Computed values

crystal; symmetry; case; method; remark; volume per atom [Å^3/atom]; expt.
CdHg2Zn2Te5; R3m; -; PET-MAD-S 1.6 (machine-learned potential); -; 32.6; -
NiAs-type SnCu; -; +2% equibiaxial strain in (0001); MS-B86bl; -; 19.0; unstrained SnCu (P63/mmc): volume = 19.33 Å³/atom (diffraction)
In2GaNAs2; Imm2; -; PBEsol; -; 21.3; -
BaHgAsH; P4/nmm; -; PBEsol; -; 21.6; -
Y3PdAg2; P-3m1; -; PET-OMAD-S (machine-learned potential); -; 22.1; -
K2NaH2F; Cm; -1.2% equibiaxial strain in (001); r²SCAN; -; 18.1; -
MgMnCo2; P4/mmm; -0.75% equibiaxial strain in (001); HSE06; doubtful: it relaxed to a cell whose proportions differ from the given one's by over 8%; 15.3; -
HfScB4; P6/mmm; 2 + 2 superlattice; r²SCAN+rVV10; -; 9.9; -
YScV2O8; I-4; -; LDA; -; 10.6; -
Ga2Al2P3Sb; P3m1; -; r²SCAN; -; 22.4; -
Y2AlAg; Fm-3m; -; HSE06; -; 24.3; -
SrCu2O3; Pmmn; -1% uniaxial strain along [001]; HSE12s; -; 13.0; -
WRuAl; P3112; -; mBEEF; -; 14.2; -
ZrCu2Ga; P4/mmm; -; PBEsol; -; 15.1; -
Zr2CrAu; Fm-3m; -; MS-B86bl; doubtful: a missing or small moment may come from starting with too little spin, or none; 18.2; -
Mg3Y2O6; R3m; -; r²SCAN; -; 13.7; -
chalcopyrite CuInSe2; I-42d; -; HSE06; -; 24.9; volume = 24.29 Å³/atom (diffraction)
Hf3ZrO8; P2/m; -; r²SCAN; -; 12.5; -
ordered Ge0.25Si0.75; P3m1; +2.4% equibiaxial strain in (0001); PBEsol; -; 21.4; -
CoIr3Sb4Te4; R3; +2.4% biaxial strain in the (0001) plane; SCAN+rVV10; -; 21.8; -
BaZnNiGa; R3m; -; GAM; -; 24.9; -
Ru3CuAl4; Pmmm; -; PBEsol; -; 13.1; -
MgNbVO2F8; Cm; under uniaxial strain of +2.4% in the [100] direction; LDA+U; -; 13.5; -
ScNiRhSi2; I-4m2; -; HSE06; -; 14.4; -
NiSi2; Fm-3m; -2.25% biaxial strain in the (110) plane; r²SCAN+rVV10; -; 12.6; unstrained NiSi2 (Fm-3m): volume = 13.17 Å³/atom (diffraction)
AuNi5; Cmmm; -; HSE06; doubtful: the cell isn't fully relaxed; 12.4; -
MgLa2TiO6; C2/m; under uniaxial strain of +1.2% in the [001] direction; CHGNet 0.3.0+D3(BJ) (machine-learned potential); -; 12.2; unstrained MgLa2TiO6 (P21/c): volume = 12.10 Å³/atom (diffraction)
Ti3Mo2; I4/mmm; -; LDA; -; 15.2; -
RbInMo2O8; P-3m1; -; SevenNet-0 (machine-learned potential); -; 20.2; volume = 18.62 Å³/atom (diffraction)
Pt3Al; Pm-3m; under uniaxial strain of -2.25% in the [111] direction; MEAM (force field); -; 14.4; -
Au2ZrAl; P4/mmm; -; SevenNet-l3i5 (machine-learned potential); -; 18.1; -
Hf4Nb4MgIn; Cmmm; -; PET-OMat-S (machine-learned potential); -; 20.5; -